DFT results

According to r2SCAN, a (110) slab of orthorhombic NbPt2 (Immm) has a surface formation energy of 1.99 J/m². At the HSE06 level, monoclinic ordered Bi2Se0.5S2.5 (C2/m) shows a theoretical smallest direct band-gap energy E_g,dir of 1.03 eV and a theoretical E_g^SOC of 0.43 eV. At the RPA, on RPBE's structures level, the (110) surface of Co2FeSi (Fm-3m) (sites: 1) shows an E_ads(F) from the RPA of -0.21 eV. According to HSE06, rhombohedral LiBiSn3Te5 (R3m) (remark: without spin-orbit coupling) has a theoretical band gap E_g of 0.45 eV. According to r2SCAN, Fe2Co3Ge (P-3m1) has a lowest antisite pair formation energy of 0.06 eV. At the r2SCAN+rVV10 level, GdB (Cmcm) shows a largest local moment of 7.17 μ_B, a magnetic polarization J of 0.00 T, an abs(P(E_F)) of 0.00 % and an energy gain of the FM state over the most stable alternative spin configuration of -28 meV per magnetic atom. According to r2SCAN, a (001) slab of monoclinic CoNi3Si4 (P2_1/m) (without spin polarization) has a vacuum work function of 4.59 eV. At the r2SCAN level, orthorhombic InGaGeS (I2_12_12_1) shows a net magnetization of 0.00 μ_B/atom. According to a Pourbaix diagram (r2SCAN, with tabulated energies of ions and oxides), SrHgCd2 (Cmcm) (pH: 7) has a Pourbaix decomposition energy at pH 7 and 0 V of 1.12 eV atom⁻¹, a mole fraction of constituent elements other than O and H leached or evolved as gas at 0 V, pH 7 of 75 % and a volume ratio of oxygen-containing solid products to the parent phase at pH 7 and 0 V of 0.0. According to r2SCAN, a (101) slab of tetragonal neodymium orthovanadate (I4_1/amd) has a surface formation energy of 1.06 J/m². At the r2SCAN level, a (100) slab of orthorhombic CaPtSn (Pnma) shows a surface formation energy of 0.99 J/m². At the r2SCAN+rVV10 level, monoclinic sodium carbodiimide (C2/m) shows a ΔE_f of -0.61 eV atom⁻¹. According to r2SCAN, a (010) slab of monoclinic Ag2ZnSiSe3S (Cm) (remark: on (010), C next to Zn, H to Se) has a r²SCAN barrier height ΔE‡ for dissociating adsorbed CH4 of 1.70 eV, a r2SCAN E_act for surface dissociation of CH4 (gas-phase initial state) of 1.578 eV and a r2SCAN transition-state energy for CH4 dissociation of 1.58 eV. At the r2SCAN level, a (102) slab of orthorhombic CaSn2O3 (Pnma) shows a surface formation energy of 0.57 J/m². At the r2SCAN level, tetragonal Fe47AlGe16 (I4/mmm) shows a K_0 of 159 GPa. At the r2SCAN+rVV10 level, hexagonal Ta4Ni3 (P6/mmm) (remark: the magnetic order is undecided) shows a largest local moment of 0.16 μ_B, a magnetic polarization J of 0.00 T, an abs(P(E_F)) of 0.00 % and an energy gain of the FM state over the most stable alternative spin configuration of -2 meV per magnetic atom. According to r2SCAN, hexagonal Lu4SnN3 (P6_3/mmc) has a crystallographic density D_x of 11.14 g cm⁻³, a formation energy with respect to competing phases of 20 meV atom⁻¹, a cohesive energy of the solid of 6.07 eV atom⁻¹ and a DOS at the Fermi level of 0.14 per eV per atom. At the DD-r2SCANH with spin-orbit coupling level, orthorhombic SrSCl (Cmce) shows a theoretical band gap E_g of 4.09 eV. According to r2SCAN, a (011) slab of orthorhombic BaB4Se7 (Pmn2_1) (remark: may be polar) has a surface formation energy of 0.44 J/m². According to r2SCAN, tetragonal Pd3PtS4 (P4_2/m) has a mean atomic volume of 17.3 Å3/atom. At the r2SCAN level, monoclinic Cu2ZnIn2S5 (Cm) shows a crystallographic density D_x of 4.63 g cm⁻³, a formation energy with respect to competing phases of 12 meV atom⁻¹ and a cohesive energy of the solid of 3.58 eV atom⁻¹. According to r2SCAN, tetragonal CuAl3P2Se2 (P-4m2) has a theoretical smallest direct band-gap energy E_g,dir of 1.22 eV. At the r2SCAN level, tetragonal Ag16BiMg7O32 (I-4) shows a ΔE_f of -0.82 eV atom⁻¹. According to r2SCAN, orthorhombic CaZn3 (Cmcm) has a crystallographic density D_x of 5.04 g cm⁻³, a cohesive energy of the solid of 1.89 eV atom⁻¹ and a DOS at the Fermi level of 0.472 per eV per atom. According to r2SCAN, a (112) slab of tetragonal ZrNiGe2 (P4/nmm) has a vacuum work function of 4.39 eV. At the r2SCAN level, tetragonal Sr3GeO5 (I4cm) shows a mean atomic volume of 14.8 Å3/atom. According to PBEsol, Fe6Si2B (P-62m) has a ΔE_f of -0.39 eV atom⁻¹. According to the study of doping limits (r2SCAN, against HSE06's band edges), orthorhombic ruthenium ditelluride has an n-type Fermi-level pinning position below the conduction band edge of -0.35 eV, an E_F − E_V at the p-type doping limit of -0.93 eV and a lesser of the p-type doping limit above E_V and the n-type doping limit below E_C of -0.93 eV. According to r2SCAN, NaCl-type lanthanum monoxide has an area-averaged γ of the equilibrium crystal shape (ECS) of 0.92 J/m², a largest {hkl} Wulff area fraction of 63 %, a Wulff shape flatness of 1, an elongation of the Wulff shape of 1, a particle sphericity from the Wulff construction of 0.899 and a nanoparticle formation energy (size 5 nm) of -2.926 eV atom⁻¹. According to HSE06 with spin-orbit coupling where it matters, at 300 K, orthorhombic BaZn2O3 (Cmc2_1) has a density of states effective mass for electrons m_de with the HSE06 hybrid functional of 0.33 m_0. At the r2SCAN+rVV10 level, rhombohedral Ni2Te4Br (R-3m) shows a ΔE_f of -0.29 eV atom⁻¹. At the r2SCAN level, a (211) slab of vasilite (Pd16S7) shows a surface formation energy of 1.07 J/m².